Simulation summary

Task: estimate the SCAN result for pyrite-type SiAs2.
Answer: lattice parameter a 6.028 angstrom
In the lab, SiAs2 (Pa-3) shows a = 6.023 Å (diffraction).

Q: What does QSGW with the vertex give for zinc-blende GaSb (r2SCAN+rVV10 optimized structure)?
A: The theoretical direct gap E_g^dir is 1.05 eV.
Measurements on it find a band gap of 0.67 eV (298 K).

Q: What does vdW-DF-cx give for LuCd4O(BO3)3 (Cm)?
A: The lattice parameter a is 7.915 angstrom, the b lattice parameter is 15.706 angstrom, the lattice parameter c is 3.433 angstrom and the crystallographic angle β is 99.37 deg.

Task: estimate the HSEsol result for BaCuSF (P4/nmm).
Answer: formation energy -2.28 eV atom⁻¹

Q: What does DFT-PBE give for antifluorite Be2C?
A: The theoretical direct gap E_g^dir is 4.14 eV.

Task: estimate the LAK result for Te1 Zn1 (F-43m, cubic).
Answer: incompressibility 46 GPa
Measurements on it find a bulk modulus of 51 GPa (cubic ZnS type, mean cation polyhedral modulus, equals crystal's by symmetry).

Q: What does HLE17 give for SrSn2Se4 (Fdd2) (on the r2SCAN+rVV10 structure) (remark: it relaxed far from the starting structure)?
A: The theoretical E_gap is 1.64 eV.

Task: estimate the optB88-vdW result for spinel MnV2O4.
Answer: C33 204 GPa, C44 42.4 GPa and C66 42.4 GPa

Q: What does revPBE+D3 give for Co1 P1 S3 (C2/m, monoclinic) (remark: in its own antiferromagnetic order)?
A: The magnetic moment per atom is 0.00 Bohr magnetons per atom.

Task: estimate the PBE0 result for wurtzite-stannite Cu2CdGeS4.
Answer: theoretical E_gap 2.39 eV
Experimentally, it has a band gap of 2.05 eV (orthorhombic wurtzite-like, quoted from earlier experiment).

Q: What does LAK give for Ba2BiFeS5 (Pnma) (remark: in its own antiferromagnetic order)?
A: The magnetic moment per atom is 0.00 Bohr magnetons per atom.

Q: What does HSE06+D3 give for half-Heusler TiCoSb (F-43m, cubic)?
A: The incompressibility is 183 GPa.

Q: What does RPBE give for wurtzite BeO?
A: The incompressibility is 199 GPa.
When it is measured, the bulk modulus is 220.1 GPa (298 K, isothermal).

Task: estimate the BLYP result for Ce7 Ni3 (P63mc, hexagonal).
Answer: formation energy -0.28 eV atom⁻¹

Q: What does DFT (r2SCAN) give for Ba1 Na1 O9 P3 (P212121, orthorhombic)?
A: The lattice parameter a is 5.763 angstrom, the b lattice parameter is 11.086 angstrom and the lattice parameter c is 12.312 angstrom.
In experiments on it, a = 5.785, b = 11.055, c = 12.278 Å (diffraction, on the paper's own axes).

Q: What does rVV10 give for B3 Ca4 Gd1 O10 (Cm, monoclinic)?
A: The Gd spin moment is 6.78 μ_B.

Q: What does DFT-PBEsol give for RbOs2O6 (Fd-3m)?
A: The mean atomic volume is 14.3 A^3/atom.
Measurements on it find a volume of 14.34 Å³/atom (2 K, diffraction).

Q: What does DFT (r2SCAN) give for B4C (Cm) (remark: of the electrons alone, at long wavelengths)?
A: The refractive index n is 2.60 and the birefringence Δn is 0.0398.
As measured, B4C (trigonal, R-3m) has a refractive index of 3.231 (at 589 nm).

Q: What does DFT (r2SCAN) give for I1 Sb1 Te1 (C2/m, monoclinic)?
A: The lattice parameter a is 14.344 angstrom, the lattice parameter c is 9.621 angstrom and the crystallographic angle β is 129.97 deg.
In experiments on I1 Sb1 Te1 (C2/m), a = 13.698, b = 4.229, c = 9.191 Å (monoclinic, single crystal, single-crystal XRD, on the paper's own axes).

Q: What does revPBE+D3 give for auricupride (Cu3Au)?
A: The lattice parameter a is 3.689 angstrom.
In the lab, it shows a = 3.749 Å (AuCu3 I type (L1_2)).

Q: What does revPBE+D3 give for Rb1 Se2 Tb1 (R-3m, rhombohedral)?
A: The mean atomic volume is 30.0 A^3/atom.
In the lab, it shows a volume of 30.37 Å³/atom (153 K, diffraction).

Q: What does RPA give for wolframite InTaO4 (P2/c, monoclinic) (geometry optimized with r2SCAN)?
A: The incompressibility is 202 GPa.
As measured, it has a bulk modulus of 179 GPa (powder, X-ray diffraction under pressure).

Q: What does vdW-DF-cx give for Cs3Cu2I5 (Pnma)?
A: The formation energy is -1.03 eV atom⁻¹.

Q: What does r2SCAN+rVV10 give for B1 SrO?
A: The incompressibility is 97 GPa.
Experimentally, SrO (Fm-3m) has a bulk modulus of 91.2 GPa (adiabatic).